Simulation summary

| crystal | space group | system | method | average volume per atom [A^3/atom] | experiment |
|---|---|---|---|---|---|
| BiHInRb | R3m, no. 160 | - | DFT (PBEsol) | 31 | - |
| Ca3SiO | Pnma | at 1.5 GPa | r2SCAN meta-GGA | 20 | Ca3SiO (Pnma) at ambient pressure: volume = 20.98 Å³/atom (diffraction) |
| PtSi2O4 | P21/c | - | rev-vdW-DF2 | 11 | - |
| Mg4Pd2GaAl | P-6m2 | - | PET-MAD-S 1.6 (machine-learned potential) | 18 | - |
| PPbPt5 | P4/mmm, no. 123 | - | GAM | 17 | - |
| ordered Zn0.5Hg0.5S0.25Te0.75 | R3m, no. 160 | - | Stillinger-Weber (force field) | 29 | - |
| MnNa2Se4Sn | I-4, no. 82 | - | r2SCAN meta-GGA | 29 | - |
| Ba2Ni3Pt | R-3m, no. 166 | - | PET-OMat-S (machine-learned potential) | 19 | - |
| ordered Mg0.5Zn0.5InSn | Ibam, no. 72 | - | r²SCAN+D3(BJ) | 24 | - |
| brownmillerite Al2Ca2O5 | - | at 4 GPa | SevenNet-0 (machine-learned potential) | 11 | - |
| Al2S2Se3Zn2 | P-3m1, no. 164 | - | r²SCAN+D3(BJ) | 21 | - |
| Al2CdFeRh4 | P4/mmm, no. 123 | - | MACE-MPA-0 (machine-learned potential) | 14 | - |
| Sb3ScSe6 | R-3m, no. 166 | - | r²SCAN+rVV10 | 27 | - |
| Co3IrTaTi | R3m, no. 160 | - | r2SCAN meta-GGA | 13 | - |
| CoCuTi4 | P4/mmm, no. 123 | -1% isotropic strain within the (110) plane | r2SCAN meta-GGA | 15 | - |
| ClGeH3 | Cmc2_1, no. 36 | at 4 GPa | MACE-MPA-0+D3(BJ) (machine-learned potential) | 14 | - |